First-principles data

MnFePt (I4mm); DFT (PBE); density of states within about 0.4 eV of the Fermi energy: 1.060 states/eV per atom; highest spin magnetic moment among all atomic sites: 3.055 Bohr magnetons
hcp Cu, pressurized to 6 GPa; EAM (force field); lowest zone-center optical phonon frequency (negative if imaginary): 106.5 cm⁻¹
SrCaSn₂O₆ (Imm2); DFT (PBE); calculated band gap Eg: 2.31 eV
Ni₂CuSn (Ama2), under biaxial strain of +0.5% in the (001) plane; DFT (PBEsol); longest Cu bond length in the first coordination shell: 2.804 Å; strain component in the direction normal to (001): -0.508 %
hexagonal diamond Sn (P63/mmc), -3% biaxial strain in the (11-20) plane; PET-OMat-S (machine-learned potential); mean atomic volume: 35.5 Å³ per atom [experiment: unstrained Sn (I41/amd): volume 27.06 Å³/atom (298 K, diffraction)]
PtNi3Ti2Si2 (Pm); DFT (PBE); minimum first-shell distance around Pt: 2.443 Å; longest Pt bond length in the first coordination shell: 2.898 Å
ordered Sb₂S₁.₅Te₁.₅, 2D sheet, biaxial in-plane strain ε = +2%; HSEsol (remark: doubtful); electron affinity χ: 5.25 eV
RuTe2 (Pa-3); DFT (PBE); mean atomic volume: 22.5 Å³ per atom [experiment: volume 21.75 Å³/atom (diffraction)]